DFT results

crystal	symmetry	system	method	remark	maximum zone-center phonon frequency (no LO-TO splitting) [cm^-1]	lab value
Ga$_2$PAs	Pmn2$_1$, No. 31	biaxially strained by +2% in the (001) plane, cell otherwise fixed	PBEsol	without LO-TO splitting	346	-
Pb$_2$CdS$_3$	P$\bar{3}$m1, No. 164	-	PET-MAD-S 1.6 (machine-learned potential)	without LO-TO splitting	261	-
tetragonal barium peroxide	I4/mmm, No. 139	(110)-plane biaxial strain: -1%	PBE	without LO-TO splitting	888	unstrained BaO2 (I4/mmm): highest zone-centre phonon 843 cm⁻¹ (powder, Raman)
MnCuTe$_2$	P$\bar{3}$m1, No. 164	-	PET-OMat-S (machine-learned potential)	without LO-TO splitting	156	-
CoNiSi$_4$	P4/mmm, No. 123	(001)-plane biaxial strain: -1%	PET-MAD-S 1.6 (machine-learned potential)	without LO-TO splitting	395	-
MnNiGaSn	F-43m	-	PET-OMat-S (machine-learned potential)	without LO-TO splitting	167	-
Na6SbBi	P-6m2	-	PET-MAD-S 1.6 (machine-learned potential)	without LO-TO splitting	199	-
NiCuAl$_2$	Cm, No. 8	-	SevenNet-0 (machine-learned potential)	without LO-TO splitting	321	-
Sn$_4$C$_9$Si$_3$	P3m1, No. 156	-	PET-MAD-S 1.6 (machine-learned potential)	without LO-TO splitting	1153	-
rutile tin dioxide	P4$_2$/mnm, No. 136	+0.75% [100] uniaxial strain	PBE	without LO-TO splitting	683	unstrained SnO2 (rutile, P42/mnm): highest zone-centre phonon 779.2 cm⁻¹ (powder, Raman)
CrCoO$_3$	R3c, No. 161	-	PET-OMat-S (machine-learned potential)	not the ground state; without LO-TO splitting	626	-
AlB2-type TiB2	P6/mmm	-	PBEsol	without LO-TO splitting	902	-
niobium phosphide	I4$_1$md, No. 109	-	PBEsol	without LO-TO splitting	390	highest zone-centre phonon 391 cm⁻¹ (single crystal, Raman at room temperature)
lithium zirconium nitride	P$\bar{3}$m1, No. 164	-	MS2	without LO-TO splitting	636	-
Mn2ZrTiO6	R3	-	rigid-ion Morse (force field)	without LO-TO splitting	784	-
InGaPSb	Pmm2, No. 25	(001)-plane biaxial strain: -1.6%	PBE	without LO-TO splitting	296	-
MoSSe	P$\bar{6}$m2, No. 187	-	PBE+D3(BJ)	without LO-TO splitting	455	MoSSe (P3m1): highest zone-centre phonon 442 cm⁻¹ (film, 1 layer, 10 K, Raman)
PtNi7Si8	Cm	-	MACE-MPA-0 (machine-learned potential)	without LO-TO splitting	383	-
Fe$_2$PtCo	I4/mmm, No. 139	-	SevenNet-0 (machine-learned potential)	without LO-TO splitting	211	-
AgInAsCl	P3m1	+1% biaxial strain in the (0001) plane	PET-MAD-S 1.6 (machine-learned potential)	without LO-TO splitting	233	-
antifluorite lithium telluride	-	-	PBE	without LO-TO splitting	295	-
Sr3HfZr2O9	P4/mmm	-	CHGNet 0.3.0 (machine-learned potential)	without LO-TO splitting	784	-
BaLi$_2$Se$_2$	I4/mmm, No. 139	-	PBE	without LO-TO splitting	377	-
wurtzite boron phosphide	-	+3% [11$\bar{2}$0] uniaxial strain	LDA	without LO-TO splitting	807	unstrained BP (zinc blende, F-43m): highest zone-centre phonon 794 cm⁻¹ (300 K, Raman scattering)
InGa$_2$P$_3$	C222, No. 21	-	r²SCAN	without LO-TO splitting	375	-
SnGeO$_4$	Cmmm, No. 65	+1.6% [100] uniaxial strain	PBE	without LO-TO splitting	733	-
GeSi$_3$	Pmn2$_1$, No. 31	-	Tersoff (force field)	without LO-TO splitting	524	Si0.75Ge0.25 (diamond-type random alloy, Fd-3m): highest zone-centre phonon 502 cm⁻¹ (film, 300 K, Raman scattering)
AgHgPS$_3$	Cc, No. 9	-	PET-OMAD-S (machine-learned potential)	without LO-TO splitting	440	-
magnesium metasilicate	Cm, No. 8	-	rigid-ion Morse (force field)	without LO-TO splitting	964	MgSiO3 (R-3): highest zone-centre phonon 802 cm⁻¹ (powder, 293 K, Raman spectroscopy)
Sn$_2$CGe	P$\bar{4}$m2, No. 115	-	SevenNet-l3i5 (machine-learned potential)	without LO-TO splitting	405	-
GeSi$_2$O$_6$	C2, No. 5	+2% [001] uniaxial strain	PET-OMAD-S (machine-learned potential)	without LO-TO splitting	1091	-
sodium arsenide	Fm$\bar{3}$m, No. 225	-0.5% [110] uniaxial strain	optB88-vdW	without LO-TO splitting	183	-